{"compound": "trigonal Mg1 O8 Si2 Sr3", "space_group": "P-3m1", "method": "r2SCAN with spin–orbit coupling", "r²SCAN energy gap with spin-orbit interaction [eV]": 5.66, "experimental value": "Mg1 O8 Si2 Sr3 (monoclinic P21/a, P21/c): band gap = 5.96 eV (powder, diffuse reflectance spectroscopy)"}
{"compound": "Ba2PtSn6", "space_group": "P-3m1", "method": "r²SCAN", "volume [Å³ per atom]": 29.2}